DFT results

| compound | space group | system | theory | cell volume per atom [Å^3/atom] | measured |
|---|---|---|---|---|---|
| lithium indium disulfide | No. 156 | - | DFT-PBE | 23.5 | LiInS2 (Pna21): volume = 22.43 Å³/atom (diffraction) |
| NbReSe2Te2 | No. 187 | at 3 GPa | PBE+D3(BJ) | 21.3 | - |